Simulation summary

Cd3SnTe4 [Pm-3m] by PET-OMat-S (machine-learned potential) => B_0 41 GPa
zinc-blende AlP [F-43m] by SevenNet-l3i5 (machine-learned potential) => B_0 86 GPa; vs experiment: bulk modulus = 95 GPa
Na2Ge2Se5 [Cmcm], -1.6% uniaxial strain along [010] by HSE => calculated direct gap E_g,dir 2.668 eV
PtPdSi [F-43m] by SevenNet-l3i5 (machine-learned potential) (remark: without LO-TO splitting) => highest-frequency Γ mode without LO–TO splitting 277 cm⁻¹
alpha-CdSO4 [Pmn2_1] by GGA-PBE => ΔH_f -1.34 eV/atom; vs experiment: formation enthalpy = -933.2 kJ/mol (powder, standard thermochemical table)
L21 ScAg2In by GGA-PBEsol => DOS near E_F (about ±0.2 eV) 0.410 states/eV per atom, Fermi-surface average of v_F 6.146 10⁵ m/s
WSi2 [Fddd] by PET-OMat-S (machine-learned potential) => ΔH_f 0.05 eV/atom; vs experiment: WSi2 (I4/mmm): formation enthalpy = -0.317 eV/atom
ordered Sn0.2Si0.8C [I-4m2], +0.75% (001) biaxial strain by GGA-PBE => lowest optical phonon frequency at Γ (imaginary shown as negative) 141.1 cm⁻¹
Mg2ZnSTe2 [P3m1] by HSEsol => calculated band gap 1.38 eV
CaSrMn2O6 [P4/mmm] by LAK (remark: not the ground state; doubtful) => DOS near E_F (about ±0.2 eV) 0.129 states/eV per atom, spin polarization near the Fermi level -42.25 %
Pb2ZrTiO6 [I4mm], -0.8% (001) biaxial strain by PET-MAD-S 1.6 (machine-learned potential) => average volume per atom 13.5 A^3/atom
WCrS2Se2 [P3m1], -3% equibiaxial strain in (0001), other strain components zero by PET-MAD-S 1.6+D3(BJ) (machine-learned potential) => E_strain 27.62 meV/atom, direction-averaged in-plane stress σ_ip (positive for tension) -8.444 GPa
ordered MoSe0.5S1.5, two-dimensional crystal, both in-plane lattice constants changed by +1.6% by GGA-PBE => electron effective mass m* 0.43 m0
MgSiN2 [P3m1], pressure: 12 GPa by SevenNet-0+D3(BJ) (machine-learned potential) (remark: without LO-TO splitting) => highest-frequency Γ mode without LO–TO splitting 1137 cm⁻¹; vs experiment: MgSiN2 (wurtzite-derived orthorhombic, Pna21) at ambient pressure: highest zone-centre phonon = 1026 cm⁻¹ (powder, Raman)
TiPtCuAl3 [Amm2], pressure: 6 GPa by r²SCAN => average volume per atom 13.9 A^3/atom
K4SnO4 [P-1], -1% (001) biaxial strain by GGA-PBEsol => average volume per atom 19.7 A^3/atom; vs experiment: unstrained K4SnO4 (P-1): volume = 19.83 Å³/atom (diffraction)
Y3Sc2AlN6 [P3m1] by PET-OMat-S (machine-learned potential) => elastic tensor component C44 110.9 GPa
KScTi2O6 [I-42m] by GGA-PBE (remark: without LO-TO splitting) => highest-frequency Γ mode without LO–TO splitting 756 cm⁻¹
InScAlAs3 [Imm2] by GGA-PBEsol => ΔH_f -0.44 eV/atom
CoPtNi [Imm2], -1% (001) biaxial strain by GGA-PBEsol => DOS near E_F (about ±0.2 eV) 0.987 states/eV per atom, Fermi-surface average of v_F 3.130 10⁵ m/s, spin polarization near the Fermi level -61.57 %, maximum site-projected spin moment 1.852 Bohr magnetons
SnI4 [P-43m] by rev-vdW-DF2 (remark: without LO-TO splitting) => highest-frequency Γ mode without LO–TO splitting 191 cm⁻¹
ZrWC2 [P-6m2], +2% (0001) biaxial strain by revPBE => DOS near E_F (about ±0.2 eV) 0.663 states/eV per atom, Fermi-surface average of v_F 2.849 10⁵ m/s, E_strain 15.85 meV/atom, direction-averaged in-plane stress σ_ip (positive for tension) 10.55 GPa
InGaAl2Sb4 [Cm], uniaxial strain ε = -1% along [001] by HSE06@PBE => calculated direct gap E_g,dir 1.080 eV
Gd2O3 [P-3m1], at the lattice parameters of La2O3 by PBEsol0 => maximum site-projected spin moment 6.859 Bohr magnetons
Hf2ZrTiO8 [P-4m2], pressure: 1.5 GPa by GGA-PBE => calculated direct gap E_g,dir 2.303 eV
ordered CdSe0.75Te0.25 [P3m1], -2.4% (0001) biaxial strain by DFT-LDA => E_strain 9.022 meV/atom, direction-averaged in-plane stress σ_ip (positive for tension) -2.078 GPa
4H-SiC, pressure: 3 GPa by GGA-PBEsol => lowest optical phonon frequency at Γ (imaginary shown as negative) 188.6 cm⁻¹, relative permittivity ε_r (electronic contribution, averaged over directions) 7.122; vs experiment: SiC (4H, P63mc) at ambient pressure: electronic permittivity = 6.56 (in the basal plane)
rutile WO2 [P4_2/mnm] by GGA-PBEsol (remark: doubtful: it includes the strain energy of another functional's geometry) => ΔH_f -1.94 eV/atom; vs experiment: WO2 (P21/c): formation enthalpy = -570 kJ/mol, or -1.97 eV/atom (298 K)
MgCdSn2O6 [Cm], -1% uniaxial strain along [100] by GGA-PBE => first-shell O bond distance (max.) 2.251 Å, avg. transverse strain ε_T 0.336 %
MgZn2SeTe2 [P3m1] by PET-MAD-S 1.6 (machine-learned potential) => elastic tensor component C44 18.68 GPa, Poisson's ratio (Voigt–Reuss–Hill average) 0.292, speed of sound (longitudinal, polycrystalline) 3.886 km s⁻¹, polycrystalline shear wave velocity 2.105 km s⁻¹, Debye characteristic temperature from elastic data 230.2 K
WRuIrCo [Pmmm] by MACE-MPA-0 (machine-learned potential) => average volume per atom 13.6 A^3/atom
AlBSb2 [R3m] by PET-OMAD-S (machine-learned potential) => average volume per atom 23.1 A^3/atom